## Zr15VO32 (space group P1)
HSE06, on the structure from r2SCAN+U results
electronic contribution to the dielectric constant: 4.58

## tetragonal BaCu2O2 (space group I4_1/amd, No. 141)
PBE0 results
electronic contribution to the dielectric constant: 4.66
wavenumber of the lowest optical phonon at the Γ point: 60 cm-1
highest optical phonon frequency for q → 0 including the nonanalytic term: 640 cm-1

## Bi2ZnFe2O8(OH)2 (space group P21/c)
PBEsol+U, on the structure from r2SCAN+U results
electronic contribution to the dielectric constant: 7.75

## orthorhombic BaZr2O5 (space group Pnma, No. 62)
r2SCANh results
electronic contribution to the dielectric constant: 3.81
wavenumber of the lowest optical phonon at the Γ point: 62 cm-1
highest optical phonon frequency for q → 0 including the nonanalytic term: 791 cm-1

## LuO(OH) (space group P21/m)
DFT-HSE06 results
electronic contribution to the dielectric constant: 3.37
wavenumber of the lowest optical phonon at the Γ point: 122 cm-1
highest optical phonon frequency for q → 0 including the nonanalytic term: 3886 cm-1

## alpha-PbO2-type germanium dioxide
r2SCANh results
electronic contribution to the dielectric constant: 3.91
wavenumber of the lowest optical phonon at the Γ point: 204 cm-1
highest optical phonon frequency for q → 0 including the nonanalytic term: 842 cm-1
expt.: GeO2 (P42/mnm): electronic permittivity = 4.4 (along c)

## spinel zinc indate (space group Fd-3m, No. 227)
r2SCAN0 results
electronic contribution to the dielectric constant: 3.69
wavenumber of the lowest optical phonon at the Γ point: 84 cm-1
highest optical phonon frequency for q → 0 including the nonanalytic term: 631 cm-1

## orthorhombic NaErTi2O6 (space group Pmc2_1, No. 26)
DFT-r2SCAN results
electronic contribution to the dielectric constant: 5.29

## α-niobium dioxide (space group I4_1/a, No. 88)
r2SCANh results
electronic contribution to the dielectric constant: 7.55
wavenumber of the lowest optical phonon at the Γ point: 73 cm-1
highest optical phonon frequency for q → 0 including the nonanalytic term: 819 cm-1
expt.: electronic permittivity = 7.2 (low-temperature phase (distorted rutile), in the basal plane, 298 K, IR reflectance oscillator fit)

## monoclinic BaZnGaF7 (space group P2_1/c, No. 14)
r2SCAN0 results
electronic contribution to the dielectric constant: 2.23
wavenumber of the lowest optical phonon at the Γ point: 35 cm-1
highest optical phonon frequency for q → 0 including the nonanalytic term: 592 cm-1

## cubic barium zinc tungstate (space group Fm-3m, No. 225)
r2SCAN0 results
electronic contribution to the dielectric constant: 4.13
wavenumber of the lowest optical phonon at the Γ point: 125 cm-1
highest optical phonon frequency for q → 0 including the nonanalytic term: 856 cm-1

## monoclinic Ca7W4O19 (space group C2/m, No. 12)
r2SCANh results
electronic contribution to the dielectric constant: 4.20
wavenumber of the lowest optical phonon at the Γ point: -132 cm-1
highest optical phonon frequency for q → 0 including the nonanalytic term: 949 cm-1